monoclinic C14H20AuF12N2O2 (#13) / SevenNet-l3i5+D3(BJ) (machine-learned potential) / compression modulus 7 GPa
CoGaAl2 (Cmcm) / PBEsol / compression modulus 118 GPa
tetragonal ordered MnSe0.2Te0.8 (#119) / r2SCAN (remark: not the ground state) / compression modulus 45 GPa
La4Au3Zn (Pmm2) / r2SCAN / compression modulus 62 GPa
orthorhombic MgCd2SSe2 (#36) / PET-OMat-S (machine-learned potential) / compression modulus 47 GPa
Li2MgHgN2 (R3m) / PBEsol / compression modulus 94 GPa
rhombohedral HgMg4Se2Te3 (#160) / MACE-MPA-0+D3(BJ) (machine-learned potential) / compression modulus 45 GPa
trigonal SrSbAsO6 (#149) / PBEsol / compression modulus 108 GPa
TaRu4Au (F-43m), on the lattice of TaFe4Au / PBEsol / compression modulus 598 GPa
tetragonal Pt2Li3 (#139) / PBEsol / compression modulus 45 GPa
triclinic C6H12N4O8Ge (#2) / r²SCAN+D3(BJ) / compression modulus 9 GPa
hexagonal Pd2Sn (#194) / PET-OMat-S (machine-learned potential) / compression modulus 135 GPa
Ni6Al5Ga (Cmmm) / PBEsol / compression modulus 175 GPa
cubic Ca6Ga2O (#225) / SevenNet-l3i5 (machine-learned potential) / compression modulus 33 GPa
triclinic Mg4Ge4Te3SSe4 (#1) / PET-OMat-S (machine-learned potential) / compression modulus 40 GPa
monoclinic Tl2YBiS4 (#10) / r2SCAN / compression modulus 48 GPa
cubic Mg6TiO8 (#225) / rigid-ion Morse (force field) / compression modulus 141 GPa
orthorhombic AlGaS2Se (#36) / MACE-MPA-0+D3(BJ) (machine-learned potential) / compression modulus 41 GPa
triclinic In3GaAl2N6 (#1) / PET-MAD-S 1.6 (machine-learned potential) / compression modulus 167 GPa
Cr3C (Pnma) / r2SCAN / compression modulus 310 GPa
tetragonal Hf2ZrCo3 (#123) / r2SCAN (remark: doubtful) / compression modulus 145 GPa
Cr2WCo5 (Cmmm) / PBEsol / compression modulus 288 GPa
GaAs (P63/mmc), on the lattice of AlAs / r2SCAN / compression modulus 104 GPa [observed: unstrained GaAs (cubic, F-43m): bulk modulus = 75 GPa]
monoclinic Li2InGaSe2Te2 (#5) / PBEsol / compression modulus 32 GPa
hexagonal CoReAs2 (#194) / r2SCAN / compression modulus 190 GPa
half-Heusler HfPtPb (#216) / vdW-DF3-opt2 / compression modulus 134 GPa
trigonal Mg2Ga2S2Se3 (#164) / LDA / compression modulus 47 GPa
tetragonal Ta3W2 (#139) / HSE06 / compression modulus 242 GPa [observed: Ta0.6W0.4 (alloy, Im-3m): bulk modulus = 237.9 GPa (298 K, ultrasonic pulse superposition)]
Sc4NO3 (Pm-3m) / vdW-DF-C09 / compression modulus 200 GPa
tetragonal Fe5Zn4Si (#123) / PET-OMat-S (machine-learned potential) / compression modulus 137 GPa
triclinic C3H5NTe2 (#2) / HSE06+D3(BJ) / compression modulus 10 GPa
triclinic C46H44N6Se2 (#2) / r²SCAN+D3(BJ) / compression modulus 12 GPa